Hf2PtCu(110) surface (P4/mmm, no. 123), 9.4 Å thin film; RPBE; E_vac − E_F 3.9 eV
GaAl6P7 (Cm, no. 8); r²SCAN; lattice parameter along the a axis 16.87 Å; lattice parameter b 3.873 Å; cell parameter along the c axis 9.481 Å
FeCo2Pt (Pmmm, no. 47); EAM (force field); compression modulus 179 GPa
hcp La (P63/mmc), (10-10) surface, 6.3 Å film; PET-OMat-S (machine-learned potential); γ_surf 0.6 J m-2
Nb2CO (P-6m2, no. 187); DFT-LDA (remark: doubtful: it includes the strain energy of another functional's geometry); enthalpy of formation -1.4 eV per atom
ZnSnN2 (zinc tin nitride) (P-6m2, no. 187), (11-20) surface plane, 7.3 Å thin film; PBE+D3 (remark: doubtful: it includes the strain energy of another functional's geometry); γ_surf 1.1 J m-2
rock-salt AgCl (Fm-3m), (001) surface, 10.9 Å film; PW91; conduction band minimum below the vacuum level 4.3 eV; vs experiment: AgCl (Fm-3m): electron affinity 3 eV
YGaAlN3 (Cm); DFT-LDA; harmonic mean of the directional hole effective masses 1.197 m₀
NiGa2Se4 (I-42m), (101) surface, 4.9 Å film; GGA-PBE; conduction band minimum below the vacuum level 5.2 eV
MnBiSbTe4 (R3m), sheet, 1 layer; DFT-LDA (remark: doubtful); conduction band minimum below the vacuum level 4.1 eV
Sb2SSeTe (R3m); PET-MAD-S 1.6+D3(BJ) (machine-learned potential); atomic volume 28 Å³/atom
rock-salt lithium chloride(110) surface, 3.6 Å thin film; optB88-vdW; VBM depth below vacuum 7.0 eV
ordered Sc0.5In0.5N (R-3m, no. 166); DFT-LDA; electron effective mass 0.66 m₀
epsilon-dititanium nitride(001) surface, 4.6 Å thin film; PET-MAD-S 1.6 (machine-learned potential); γ_surf 3.0 J m-2
Ni2Cu3Al5 (Cm, no. 8); PET-OMat-S (machine-learned potential); compression modulus 125 GPa
CuZnSe2 (R3m, no. 160); GGA-PBE; enthalpy of formation -0.4 eV per atom
AlNbO4 (aluminum niobate) (P21, no. 4), (100) surface plane, 9.7 Å thin film; GGA-PBEsol; conduction band minimum below the vacuum level 5.0 eV
α′-Ag3In(111) surface (Pm-3m, no. 221), 4.9 Å thin film; LDA (VWN); theoretical VBM–CBM gap 0.0 eV
Hf2ZrNbO8 (Amm2, no. 38), neutral vacant O site (site 5 of 6), vs. pure elements, 24 atoms/cell; MACE-MPA-0 (machine-learned potential); E_form 6.0 eV
ordered Cd0.5Zn0.5S (R3m, no. 160), neutral Cd interstitial, vs. pure elements, 28 atoms/cell; PBE+D4 (remark: doubtful: it includes the strain energy of another functional's geometry); E_form 3.0 eV
β-silicon nitride; PBE0@PBE; theoretical VBM–CBM gap 6.4 eV; vs experiment: Si3N4 (amorphous): band gap 5.0 eV (approximate value)
ordered NbAs0.5P0.5 (Imm2, no. 44); r²SCAN; density of states within about 0.4 eV of the Fermi energy 0.246 states/eV per atom
Ni3In2Bi2 (C2/m); GGA-PBE; atomic volume 20 Å³/atom
α-GeSe (Pnma), sheet, 1 layer; HSE; theoretical VBM–CBM gap 1.5 eV; vs experiment: GeSe (Pnma): band gap 1.26 eV (nanostructure, 4 layers, diffuse reflectance)
Al4AsSb3 (Pmm2); HSE06@PBE; theoretical VBM–CBM gap 1.4 eV
ordered Mg0.5Zn0.5Se(10-10) surface (P63mc, no. 186), 7.2 Å thin film; PBE+D3(BJ); VBM depth below vacuum 6.0 eV
VNiP (F-43m), (110) surface, 9.5 Å film; GGA-PBE; density of states within about 0.2 eV of the Fermi energy 1.108 states/eV per atom; spin polarization ratio near the Fermi energy 63.59 %; maximum site-projected spin moment 2.011 μB
alpha-magnesium hydride(001) surface, 9.0 Å thin film; GGA-PBE; VBM depth below vacuum 5.5 eV
NbMoS4 (P-6m2), N substituting for S (next to 3 Nb), 1 in 16; PBE+D3(BJ); lattice parameter along the a axis 3.209 Å; cell parameter along the c axis 11.99 Å; average nearest-neighbor distance at the 3-coordinate dopant site 2.011 Å; volume change per atom -0.783 %
AuZnGa(10-10) surface (P-62m, no. 189), 12.5 Å thin film; GGA-PBEsol; theoretical VBM–CBM gap 0.0 eV
L12 Co3Pt(111) surface, 6.2 Å thin film; MEAM (force field); γ_surf 2.0 J m-2
Mg5Zn2O7(001) surface (C2/m, no. 12), 13.2 Å thin film; GGA-PBE; theoretical smallest direct gap 2.667 eV